{"formula": "L10 PtCo", "case": "spins ferromagnetic", "experiment": "PtCo (P4/mmm): net moment 1.2 μB/atom", "xc": "LDA", "net spin moment [μ_B/atom]": 1.1}
{"formula": "cubic perovskite TlGeI3", "xc": "r2SCAN", "CBM effective mass [m₀]": 0.06}
{"formula": "trigonal ordered In0.5Al0.5As0.5Sb0.5", "sg": "No. 156", "xc": "PBEsol", "formation energy [eV atom⁻¹]": -0.2}
{"formula": "orthorhombic Sn2CuAg5", "sg": "No. 25", "case": "-3% biaxial strain in the (100) plane, other dimensions held", "xc": "PBEsol", "D(E) averaged from about 0.2 eV below to about 0.2 eV above E_F [states/eV per atom]": 0.233, "energy difference ΔE with respect to the unstrained lattice [meV atom⁻¹]": 26.75, "average in-plane normal stress (+ tensile, − compressive) [GPa]": -8.748}
{"formula": "hexagonal AgYSi", "sg": "No. 189", "xc": "r2SCAN", "calculated electronic band gap [eV]": 0.0}
{"formula": "face-centered cubic Au", "case": "at 4 GPa", "xc": "revPBE", "D(E) averaged from about 0.2 eV below to about 0.2 eV above E_F [states/eV per atom]": 0.277, "avg. Fermi velocity v_F [10⁵ m/s]": 13.62}
{"formula": "wurtzite MgO", "sg": "P63mc", "case": "on the lattice of ZnO", "xc": "PET-OMat-S (machine-learned potential)", "lowest zone-centre optic mode frequency (negative when imaginary) [cm^-1]": 179.8}
{"formula": "kyanite (Al2SiO5)", "case": "-3% uniaxial strain along [001]", "experiment": "unstrained Al2SiO5 (P-1): volume 9.13 Å³/atom (diffraction)", "xc": "SevenNet-0+D3(BJ) (machine-learned potential)", "mean atomic volume [Å³ per atom]": 9}
{"formula": "cubic In2SiF6", "sg": "No. 225", "xc": "PBEsol", "lowest zone-centre optic mode frequency (negative when imaginary) [cm^-1]": 38.77, "orientationally averaged electronic relative permittivity ε_r,∞": 2.986, "long-wavelength index of refraction (isotropic average)": 1.728, "birefringence Δn (n_e − n_o)": 0.000}
{"formula": "orthorhombic AlB3N4", "sg": "No. 25", "xc": "MACE-MPA-0 (machine-learned potential)", "remark": "doubtful: it includes the strain energy of another functional's geometry", "formation energy [eV atom⁻¹]": -0.9}
{"formula": "orthorhombic Ga3In2N2As3", "sg": "No. 44", "xc": "vdW-DF-cx", "calculated electronic band gap [eV]": 0.0}
{"formula": "trigonal ordered In0.5Al0.5N", "sg": "No. 156", "case": "+1% uniaxial strain along [0001]", "xc": "PBE", "mean atomic volume [Å³ per atom]": 13}